cubic BaTiO₃ (-1.2% uniaxial strain along [110]) was studied in r2SCAN, where its average volume per atom equals 12.7 Å³ per atom. Experimentally, unstrained BaTiO3 (Pm-3m) has a volume of 13.14 Å³/atom (298 K, diffraction). monoclinic Pt1 Se4 Ta1 [P2/m] was studied in PET-MAD-S 1.6 (machine-learned potential) (remark: doubtful: it includes the strain energy of another functional's geometry), where its formation energy per atom equals -0.58 eV atom⁻¹. hexagonal Al1 B3 In2 N6 [P6̄] was studied in rev-vdW-DF2, where its average volume per atom equals 12.8 Å³ per atom. cubic Fe3 Ni1 O1 [Pm3̄m] (on the lattice of Fe3NiN) was studied in PBEsol (remark: doubtful), where its magnetic moment equals 1.56 μB per atom. tetragonal Cd3 Mg1 Se6 Sn2 [P4mm] was studied in rVV10 (remark: doubtful: the average over energy may be far from the value at the Fermi level itself, and can even change the other way), where its density of states N(E) averaged over approximately E_F ± 0.4 eV equals 0.216 states/eV per atom. Within r2SCAN, diamond cubic Si [Fd-3m] is found to have an average volume per atom of 20.1 Å³ per atom. When it is measured, the volume is 20.02 Å³/atom (diffraction). Within PBEsol, CsKGe2Cl6 [P4/mmm] (at 1.5 GPa) is found to have a change in cell volume of -4.279 %. FeSi-type OsSi [P213] was studied in PET-OMat-S (machine-learned potential) (remark: without LO-TO splitting), where its top zone-centre optical mode equals 468 cm^-1. Within LDA, tetragonal Ca2 Mn1 O6 Ti1 [P4/mmm] (remark: not the ground state) is found to have a largest single-site spin moment (m_max) of 2.468 μ_B. trigonal O2 Ti1 [P3₁21] was studied in PBE, where its C33 equals 95.47 GPa, its C44 equals 10.73 GPa, its Hill-averaged Poisson ratio equals 0.400, its longitudinal wave velocity of the polycrystalline aggregate equals 6.360 km/s, its aggregate shear-wave velocity V_S equals 2.594 km/s and its elastic-constant Debye temperature T_D equals 321.6 K. Experimentally, O2 Ti1 (rutile, P42/mnm) has a Poisson's ratio of 0.28, a longitudinal speed of sound of 9.15 km/s (polycrystal) and a transverse speed of sound of 5.137 km/s (single crystal, 298 K, Hill average from single-crystal constants, ultrasonic pulse). Experimentally, O2 Ti1 (tetragonal) has a Debye temperature of 760 K (single crystal). monoclinic B3 N4 Sc1 [Cm] was studied in PBE, where its theoretical band-gap energy equals 0.75 eV. Within MACE-MPA-0 (machine-learned potential), cubic Bi1 K2 O6 Ta1 [Fm3̄m] is found to have a bulk modulus of 121 GPa. Within MACE-MPA-0 (machine-learned potential), rhombohedral In1 La2 O6 Sc1 [R3] is found to have a C44 of 54.86 GPa, a Hill-averaged Poisson ratio of 0.267, a longitudinal wave velocity of the polycrystalline aggregate of 5.246 km/s, an aggregate shear-wave velocity V_S of 2.957 km/s and an elastic-constant Debye temperature T_D of 403.9 K. VAlO3 [R3c] (spins ferromagnetic) was studied in PBE, where its magnetic moment equals 0.40 μB per atom. trigonal Mg₃As₂ (+2% biaxial strain in the (10-10) plane, other dimensions held) was studied in PBEsol, where its m_h* (harmonic average over directions) equals 0.145 m_e, its strain energy E_s equals 6.304 meV atom⁻¹ and its average in-plane stress (tensile positive) equals 2.326 GPa. Within r2SCAN, tetragonal Mo1 Nb2 Ru9 [P4/mmm] (at 6 GPa) is found to have an a-axis length of 3.832 Å, a unit cell dimension c of 11.53 Å, a D_calc of 11.68 g/cm3, a mean NN distance of 2.692 Å, a minimum first-shell distance around Ru of 2.677 Å and a distance from Ru to its farthest first-shell neighbor of 2.760 Å.